DFT results

## FeRuAg$_2$O$_8$ (I-4, tetragonal)
MACE-MPA-0 (machine-learned potential) results
atomic volume: 12.0 A^3/atom

## ordered Mg$_2$Zr$_{0.5}$Ti$_{0.5}$O$_4$ (P-1, triclinic)
rigid-ion Morse (force field) results
atomic volume: 12.5 A^3/atom

## CdGeO$_3$ (C2/c, monoclinic)
GGA-PBEsol results
atomic volume: 13.0 A^3/atom
experimental value: volume 13.41 Å³/atom (diffraction)

## CuHg$_2$GaTeS$_3$ (Cm, monoclinic)
GGA-PBEsol results
atomic volume: 23.7 A^3/atom

## CuAsO4 (I41md)
GGA-PBEsol results
atomic volume: 9.6 A^3/atom

## A-type Tb$_2$O$_3$
r²SCAN results
atomic volume: 14.0 A^3/atom
experimental value: Tb2O3 (C2/m): volume 14.19 Å³/atom (diffraction)

## BaCuAs (I41md)
r²SCAN results
atomic volume: 24.9 A^3/atom

## BaIrNiSi2 (I-4m2)
MACE-MPA-0 (machine-learned potential) results
atomic volume: 20.5 A^3/atom

## ordered Ta$_{1.5}$Nb$_{0.5}$Mn (P4/mmm, tetragonal)
SevenNet-l3i5 (machine-learned potential) results
atomic volume: 15.8 A^3/atom

## CaAg$_3$Ga$_3$ (P2$_1$/m, monoclinic)
GGA-PBEsol results
atomic volume: 18.3 A^3/atom

## Cu$_2$MoBr$_6$ (R-3, rhombohedral)
r2SCAN+D3(BJ) results
atomic volume: 25.6 A^3/atom

## InAl2NAs2 (Cm)
PET-MAD-S 1.6 (machine-learned potential) results
atomic volume: 19.3 A^3/atom

## Cu2InGaSe2Te2 (C2)
PET-OMAD-S (machine-learned potential) results
atomic volume: 25.5 A^3/atom

## YbBi$_2$O$_4$I (P4/mmm, tetragonal)
GGA-PBEsol results
atomic volume: 17.8 A^3/atom
experimental value: volume 17.92 Å³/atom (diffraction)

## SrMn$_2$F$_6$ (P-31m, trigonal)
PET-OMat-S (machine-learned potential) results
atomic volume: 15.9 A^3/atom

## LaZr$_2$Ir$_2$ (I4/mmm, tetragonal)
GGA-PBEsol results
atomic volume: 22.2 A^3/atom

## ordered Cd$_{0.25}$Zn$_{0.75}$Se$_{0.625}$S$_{0.125}$Te$_{0.25}$ (Cm, monoclinic)
r²SCAN results
atomic volume: 25.2 A^3/atom

## Rh6CuAl5 (Cmmm)
GGA-PBEsol results
atomic volume: 13.0 A^3/atom

## ordered Hf$_{0.5}$Ti$_{0.5}$Rh$_3$In$_2$ (Amm2, orthorhombic)
GGA-PBEsol results
atomic volume: 16.0 A^3/atom

## InClBr$_2$ (P1, triclinic)
rVV10 results
atomic volume: 30.2 A^3/atom

## K5AuP2 (R-3m)
GGA-PBEsol results
atomic volume: 29.3 A^3/atom
experimental value: K5AuP2 (P63/mmc): volume 32.18 Å³/atom (diffraction)

## SrCd$_6$Zn$_4$ (P-6m2, hexagonal)
optB86b-vdW results
atomic volume: 21.0 A^3/atom

## Ti$_2$W$_{10}$Al$_3$Cu (Fmm2, orthorhombic)
r²SCAN results
atomic volume: 15.3 A^3/atom

## MgMoO$_4$ (P4/nbm, tetragonal)
r²SCAN results
atomic volume: 10.7 A^3/atom
experimental value: MgMoO4 (C2/m): volume 13.23 Å³/atom (293 K, diffraction)

## Zr$_2$TiCo$_6$P$_6$ (Fmmm, orthorhombic)
SevenNet-0 (machine-learned potential) results
atomic volume: 12.8 A^3/atom

## ordered PtGe$_{0.5}$Sn$_{0.5}$ (Pmmn, orthorhombic)
r²SCAN results
atomic volume: 18.7 A^3/atom

## NaCuAgPS$_4$ (I-4, tetragonal)
LDA results
atomic volume: 19.3 A^3/atom

## YPt$_2$Al (P6$_3$/mmc, hexagonal)
r²SCAN results
atomic volume: 18.6 A^3/atom

## PdNiGe (P4/nmm, tetragonal)
r²SCAN results
atomic volume: 13.5 A^3/atom

## ordered CdAl$_{0.5}$Ga$_{0.5}$BiTe (Pm, monoclinic)
r²SCAN results
atomic volume: 33.6 A^3/atom

## VCu$_8$ (I4/mmm, tetragonal)
r²SCAN results
remark: not the ground state
atomic volume: 11.9 A^3/atom

## Zr$_3$GaC (Cmcm, orthorhombic)
GGA-PBEsol results
atomic volume: 17.3 A^3/atom